Computed values

* orthorhombic O3 W1 (space group Cmcm): DFT (PBE) V/N 14.4 Å^3/atom; vs experiment: O3 W1 (P21/c): volume = 13.24 Å³/atom (diffraction)
* rock-salt InN (space group Fm-3m): DFT (LDA) V/N 12.4 Å^3/atom; vs experiment: InN (P63mc): volume = 15.39 Å³/atom (diffraction)
* tetradymite-type Sb2SeTe2 (space group R-3m), +1.5% biaxial strain in the (0001) plane: PBE+D3(BJ) V/N 30.1 Å^3/atom; vs experiment: unstrained Sb2SeTe2 (R-3m): volume = 30.32 Å³/atom (302 K, diffraction)
* trigonal Mo1 Nb1 S3 Se1 (space group P3m1), uniaxial strain ∥ [1-100]: +0.5%: GFN1-xTB (tight binding) V/N 17.4 Å^3/atom
* ZrTiTe4 (space group P-3m1): PBE+D3(BJ) V/N 26.5 Å^3/atom
* cubic Hf1 O6 Pb1 Sn1 Zr1 (space group F-43m): MACE-MPA-0 (machine-learned potential) V/N 14.5 Å^3/atom
* zinc-blende GaAs (space group F-43m), +1% uniaxial strain along [110]: PBE+D3(BJ) V/N 23.0 Å^3/atom; vs experiment: unstrained GaAs (F-43m): volume = 22.59 Å³/atom (diffraction)
* rhombohedral ordered Mg0.625Zn0.375O (space group R3m), under biaxial strain of -0.5% in the (0001) plane: rigid-ion Morse (force field) V/N 9.3 Å^3/atom
* high quartz (SiO2), external pressure of 5 GPa: Vashishta (force field) V/N 12.2 Å^3/atom; vs experiment: SiO2 (P6222) at ambient pressure: volume = 13.23 Å³/atom (diffraction)
* orthorhombic Mn3 Sn2 V3 (space group Amm2), under biaxial strain of -0.8% in the (001) plane: DFT (PBEsol) V/N 14.1 Å^3/atom
* tetragonal K2 Nb1 O6 Sb1 (space group P4/mmm), external pressure of 15 GPa: PET-MAD-S 1.6+D3(BJ) (machine-learned potential) V/N 11.7 Å^3/atom
* tetragonal Co2 Fe2 Pd3 (space group I4mm): PET-OMat-S (machine-learned potential) V/N 13.2 Å^3/atom